BaNiN (Pnma): theory against experiment

### Volume
| source | value | notes |
|---|---|---|
| r2SCAN | 19.85 Å³/atom | calculated |
| expt. | 19.89 Å³/atom | diffraction |